Calculations on ScYO3 (Cm) with GGA-PBEsol yield a min. optical phonon freq. at Γ (imag. as negative) of 56.74 cm⁻¹, a mean high-frequency relative permittivity of 4.435 and a directionally averaged long-wavelength refractive index of 2.106.
Calculations on the Ta-W-Pt compound Ta3W2Pt5 (P4/mmm, #123) (-1.5% biaxial strain in the (001) plane) with TPSS yield an average DOS within approximately ±0.2 eV of the Fermi level of 0.685 states/eV per atom.
In experiments on LiF (Fm-3m), the highest zone-centre phonon is 305.2 cm⁻¹. With DFT-LDA, we obtain for LiF (lithium fluoride) (F-43m, #216) (remark: without LO-TO splitting) a highest Γ-point phonon frequency of 482 cm⁻¹.
With rVV10, we obtain for Pb2OSe (P-4m2) (remark: without LO-TO splitting) a highest Γ-point phonon frequency of 157 cm⁻¹.
In experiments on unstrained CuAlO2 (delafossite 3R, R-3m), the hole mass is 0.9 m_e (single crystal, in the basal plane, 300 K, ARPES). Calculations on delafossite cuprous aluminate (R-3m, #166) (+0.8% biaxial strain in the (0001) plane) with WC (remark: doubtful) yield a directional harmonic mean hole mass ⟨1/mh*⟩⁻¹ of 1.691 m_0.
With r²SCAN, we obtain for GeSiO4 (P2_1, #4) a calculated min. direct gap of 5.200 eV.
Calculations on Ag3CuIn8 (C222) with r²SCAN yield a largest Cu–ligand distance in the first coordination shell of 2.897 Å.
With SevenNet-0 (machine-learned potential), we obtain for BaPbHf2O6 (P4/mmm) a min. optical phonon freq. at Γ (imag. as negative) of -85.84 cm⁻¹.
Calculations on TaBGe2 (R3m, #160) (on the lattice of VBGe2) with GGA-PBE yield an average DOS within approximately ±0.2 eV of the Fermi level of 0.276 states/eV per atom and an average Fermi velocity of 7.755 10⁵ m/s.
Calculations on tantalum tungsten nitride (TaWN2) (Pmm2, #25) with MACE-MPA-0 (machine-learned potential) yield a mean atomic volume of 10.3 Å^3/atom.
With rev-vdW-DF2, we obtain for HgS (mercuric sulfide) (Cmcm, #63) (on the lattice of PbS) an average Fermi velocity of 2.829 10⁵ m/s.
Calculations on hafnium germanide (HfGe) (Fm-3m, #225) with GGA-PBEsol yield a mean atomic volume of 19.3 Å^3/atom.
With GGA-PBEsol, we obtain for the Gd-Ru compound GdRu3 (Pm-3m, #221) an average DOS within approximately ±0.2 eV of the Fermi level of 1.292 states/eV per atom, an average Fermi velocity of 4.028 10⁵ m/s, a spin polarization P close to the Fermi level of 26.39 % and a largest on-site spin moment of 6.709 μ_B.
Calculations on vanadium tungsten carbide (VWC2) (Pmm2, #25) with PET-MAD-S 1.6 (machine-learned potential) yield an isotropic shear modulus μ (Hill approximation) of 228.6 GPa, a VRH Young's modulus of 536.8 GPa, a Poisson's ratio (Hill) of 0.174, a polycrystalline longitudinal elastic wave velocity vl of 7.290 km s⁻¹, a transverse sound velocity vt of the polycrystalline aggregate of 4.580 km s⁻¹ and a Debye temperature from elastic constants of 700.1 K.
Calculations on ZrOSe (P4/nmm, #129) with HSEsol yield a calculated electronic band gap of 1.19 eV.
Calculations on indium gallium aluminum antimonide (In2GaAlSb4) (P-4m2, #115) (+2.4% biaxial strain in the (001) plane, other dimensions held) with GGA-PBEsol yield an average in-plane stress (tensile positive) of 2.202 GPa.
Calculations on GeSi4 (R3m, #160) (+1.5% biaxial strain in the (0001) plane) with GGA-PBEsol yield a CBM effective mass of 0.27 m_0.
When SrFeO3 (Pm-3m) is measured, the saturation moment per atom is 0.7 μB (in a saturating field, 4 K, pulsed-field magnetization along [111]). With PW91, we obtain for cubic perovskite strontium ferrate(IV) (spins alternating (110) planes) a net spin moment of 0.00 μB per atom.
Calculations on SnSi4Ge5 (I-4) with GFN1-xTB (tight binding) yield a directional harmonic mean hole mass ⟨1/mh*⟩⁻¹ of 0.168 m_0, an isotropic shear modulus μ (Hill approximation) of 36.41 GPa, a VRH Young's modulus of 94.25 GPa, a C11 of 118.4 GPa and a C12 of 51.61 GPa.
With r²SCAN, we obtain for the Zr-Zn compound ZrZn3 (Pm-3m, #221) a mean atomic volume of 16.4 Å^3/atom.
As measured, unstrained AlN (wurtzite, P63mc) has a static permittivity of 8.5 (300 K). Calculations on B1 aluminum nitride (+2.4% shear strain between [001] and [110]) with GGA-PBEsol (remark: doubtful: differences from other cells or methods may come from unequal k-meshes, smearings or other settings) yield a static εr of 18.2.
Calculations on GeSi7C8 (P3m1, #156) (-1% uniaxial strain along [0001]) with PBE0@PBE yield a calculated min. direct gap of 5.054 eV.
Calculations on indium gallium phosphide (InGaP2) (Cm, #8) with GGA-PBEsol yield a minimum first-shell coordination distance d_min of Ga of 2.335 Å and a largest Ga–ligand distance in the first coordination shell of 2.389 Å.
Measurements on BaCu2Se2 (I4/mmm) find a volume of 21.52 Å³/atom (diffraction). Calculations on barium copper selenide (BaCu2Se2) (I4/mmm, #139) with WC yield a mean atomic volume of 21.2 Å^3/atom.
Calculations on Ba2LaAu3O6 (P4/mmm) with GGA-PBEsol yield a calculated electronic band gap of 0.00 eV.
Experiment gives unstrained RuSi0.5Ge0.5 (alloy, P213) a band gap of 0.2 eV (electrical transport). Calculations on Ru2GeSi (P2_1, #4) (+1.5% biaxial strain in the (001) plane) with rev-vdW-DF2 (remark: doubtful: the gap is so narrow that the bands may be crossed or inverted) yield a calculated electronic band gap of 0.06 eV.
Calculations on HfZr2GeO8 (P-4m2, #115) with vdW-DF-C09 yield a calculated electronic band gap of 0.89 eV.
With PBE+SOC, we obtain for TiGe (I-4m2) a mean atomic volume of 17.3 Å^3/atom.
Calculations on a sheet of GeSnS4 with GGA-PBE yield an EA of 5.57 eV.
Calculations on Ga5AlP5As (Cm) (+1% biaxial strain in the (001) plane, other dimensions held) with DFT-LDA yield a mean nearest-neighbour distance of 2.311 Å, a minimum first-shell coordination distance d_min of Al of 2.385 Å and a largest Al–ligand distance in the first coordination shell of 2.511 Å.
With DFT-LDA, we obtain for an isolated sheet of BiSbTe3 an a-axis length of 4.262 Å, a mean nearest-neighbour distance of 3.023 Å, a vertical distance between the top and bottom atoms of 7.404 Å, a minimum first-shell coordination distance d_min of Bi of 3.019 Å and a largest Bi–ligand distance in the first coordination shell of 3.203 Å.
With DFT-LDA, we obtain for indium scandium aluminum nitride (InSc2AlN4) (I-4m2, #119) a calculated min. direct gap of 1.495 eV.